DFT results

With PBEsol, we obtain for HfZrO4 (P21/m) (+1% biaxial strain in the (001) plane) a conduction-band effective mass of 0.85 m0.
With rSCAN, we obtain for a two-dimensional crystal of SnGe<sub>3</sub>Se<sub>4</sub> (ε<sub>biax</sub> = -1.6% in plane) (remark: doubtful: it relaxed to a cell whose proportions differ from the given one's by over 8%) a conduction-band effective mass of 0.40 m0.
With PBE+D3(BJ), we obtain for chalcopyrite LiInS2 (I-42d) a conduction-band effective mass of 0.30 m0.
Calculations on TiSiC<sub>2</sub> (#156) (-2.4% (0001) biaxial strain) with PBE (remark: doubtful) yield a conduction-band effective mass of 0.39 m0.
With PBEsol, we obtain for AlBN<sub>2</sub> (#115) ((110) plane strained biaxially by +2%, remaining dimensions unchanged) a conduction-band effective mass of 0.42 m0.
Calculations on cubic STO with r²SCAN yield a conduction-band effective mass of 0.60 m0. Experiment gives it an electron mass of 1.3 m_e (density-of-states, degenerate n-type, Schottky barrier tunnelling).
With r²SCAN, we obtain for TaP<sub>2</sub>VO<sub>10</sub> (#38) (remark: doubtful) a conduction-band effective mass of 2.14 m0.
Calculations on Al<sub>3</sub>B<sub>5</sub>N<sub>8</sub> (#38) (under an applied pressure of 2 GPa) with rev-vdW-DF2 yield a conduction-band effective mass of 0.54 m0.
Calculations on ZnTe (zinc telluride) (#186) with PBE+D3 yield a conduction-band effective mass of 0.09 m0. When ZnTe (F-43m) is measured, the electron mass is 0.13 m_e.
Calculations on Pb<sub>2</sub>ZrTiO<sub>6</sub> (PZT 50/50) (#123) with mBJ (remark: doubtful) yield a conduction-band effective mass of 1.03 m0.
Calculations on ScLuAl<sub>2</sub>O<sub>6</sub> (#121) with PBE yield a conduction-band effective mass of 1.33 m0.
Calculations on PbBi<sub>2</sub>TiO<sub>6</sub> (#146) (+1% (0001) biaxial strain) with r²SCAN (remark: doubtful) yield a conduction-band effective mass of 0.84 m0.